| Crystal | Symmetry | System | observed | Functional | Volume [Å3/atom] |
|---|---|---|---|---|---|
| simple cubic P | - | at p = 2.5 GPa | P (Cmce) at ambient pressure: volume 19.03 Å³/atom (293 K, diffraction) | HSE06+D3(BJ) | 13.2 |
| In₂GeS₄ | #119 | - | - | PET-OMat-S (machine-learned potential) | 22.3 |
| LaY₃Co₂In₂ | #8 | - | - | GGA-PBEsol | 23.6 |
| PdPbI₆ | #166 | - | - | LDA | 37.6 |
| C₂H₆Cl₅TaTe | #36 | at p = 4 GPa | C2H6Cl5TaTe (Cmc21) at ambient pressure: volume 17.25 Å³/atom (100 K, diffraction) | rVV10 | 14.8 |
| Nb₃VTe₈ | #187 | - | - | rVV10 | 27.5 |
| Ni₅CoPd₃Pt | #25 | - | - | MACE-MPA-0 (machine-learned potential) | 12.9 |
| C₁₄H₁₄N₄O₆ | #2 | +2.4% [010] uniaxial strain | unstrained C14H14N4O6 (P-1): volume 9.58 Å³/atom (150 K, diffraction) | HSE06+D3 | 9.0 |
| Ba₃Sc₄O₉ | #148 | - | - | GGA-PBEsol | 14.2 |
| HgAsSb | #156 | (0001) plane strained biaxially by +1% | - | HSE | 26.5 |
| Mn₂Co₂PdPt₅Ni₆ | #42 | - | - | r²SCAN | 13.0 |
| CSe₂ | #205 | at p = 2 GPa | - | HSE06+D3 | 26.5 |